Task: estimate the PBEsol result for Sr2MgCd3 in Cm, monoclinic.
Answer: bulk modulus K 34 GPa

Task: estimate the PBEsol result for double perovskite Ba2ZnMoO6 (remark: doubtful).
Answer: bulk modulus K 142 GPa

Task: estimate the HSE06 result for Au7Pb in Fm-3m, cubic.
Answer: bulk modulus K 120 GPa

Q: What does r²SCAN give for YAuSi in P63/mmc?
A: The bulk modulus K is 107 GPa.

Q: What does SevenNet-l3i5 (machine-learned potential) give for CdO (cadmium monoxide) in Fm-3m, cubic?
A: The bulk modulus K is 127 GPa.
Experimentally, it has a bulk modulus of 140 GPa.

Task: estimate the SevenNet-0 (machine-learned potential) result for GdCr4C4 in I4/m, tetragonal.
Answer: bulk modulus K 159 GPa

Task: estimate the LDA result for Xe (xenon) in Fm-3m, cubic.
Answer: bulk modulus K 6 GPa
In the lab, Xe (solid, Fm-3m) shows a bulk modulus of 3.6 GPa (low-temperature solid).

Task: estimate the MACE-MPA-0 (machine-learned potential) result for TiVB6 in Cm, monoclinic.
Answer: bulk modulus K 275 GPa

Q: What does PBEsol give for Sc6CN2 in C2/m, monoclinic?
A: The bulk modulus K is 100 GPa.

Task: estimate the PBEsol result for HfPd9Si2 in P4/mmm.
Answer: bulk modulus K 206 GPa

Task: estimate the PET-OMat-S (machine-learned potential) result for RuNi3Co2 in P3m1, trigonal.
Answer: bulk modulus K 199 GPa

Task: estimate the r²SCAN result for LaTlSe2 in R-3m, rhombohedral.
Answer: bulk modulus K 38 GPa

Task: estimate the PET-OMat-S (machine-learned potential) result for La4GeP2Se in P-1, triclinic.
Answer: bulk modulus K 64 GPa

Q: What does PBEsol give for KNaAl2Ge2 in P4mm, tetragonal?
A: The bulk modulus K is 28 GPa.

Q: What does r²SCAN give for PbMgSeTe in Pmn21, orthorhombic?
A: The bulk modulus K is 26 GPa.

Q: What does r²SCAN give for ScNiO3 in R3c, rhombohedral?
A: The bulk modulus K is 185 GPa.

Q: What does PET-OMat-S (machine-learned potential) give for AlAsS4 in I-4, tetragonal?
A: The bulk modulus K is 15 GPa.

Task: estimate the PET-OMat-S (machine-learned potential) result for NaAlS2 in I-42d, tetragonal.
Answer: bulk modulus K 37 GPa

Task: estimate the PET-OMat-S (machine-learned potential) result for fluorite neptunia.
Answer: bulk modulus K 177 GPa
In experiments on it, the bulk modulus is 200 GPa (fluorite, high-pressure X-ray diffraction).

Task: estimate the r²SCAN result for EuPtAl2 in Cmcm, orthorhombic.
Answer: bulk modulus K 67 GPa

Q: What does PET-OMat-S+D3(BJ) (machine-learned potential) give for IrTeBr in C2/m?
A: The bulk modulus K is 45 GPa.

Task: estimate the SevenNet-0 (machine-learned potential) result for Al3MoRu2 in P4/mmm, tetragonal.
Answer: bulk modulus K 173 GPa

Task: estimate the PET-OMat-S (machine-learned potential) result for In2Ga3N5 in Cm, monoclinic.
Answer: bulk modulus K 143 GPa

Task: estimate the PBEsol result for AlSiO3 in P-31m, trigonal.
Answer: bulk modulus K 157 GPa

Task: estimate the LDA result for CaMnIrGe2 in I-4m2, tetragonal.
Answer: bulk modulus K 125 GPa

Q: What does SevenNet-l3i5 (machine-learned potential) give for Au7Cu in I4/mmm, tetragonal?
A: The bulk modulus K is 137 GPa.

Q: What does PET-OMAD-S (machine-learned potential) give for Mg2ZnBN3 in I4/mmm, tetragonal?
A: The bulk modulus K is 123 GPa.

Task: estimate the r²SCAN result for Pb3Nb2TiO9 in P-3m1, trigonal (keeping the Ba3Nb2TiO9 lattice).
Answer: bulk modulus K 158 GPa

Task: estimate the PET-MAD-S 1.6 (machine-learned potential) result for Y4Pb5Ge in C2/m, monoclinic.
Answer: bulk modulus K 55 GPa

Q: What does r²SCAN give for LiNbRuGe in F-43m, cubic?
A: The bulk modulus K is 181 GPa.

Task: estimate the PBEsol result for Ba2PBr in R-3m.
Answer: bulk modulus K 30 GPa

Task: estimate the HSE12s result for YRhC in P42/mmc, tetragonal.
Answer: bulk modulus K 148 GPa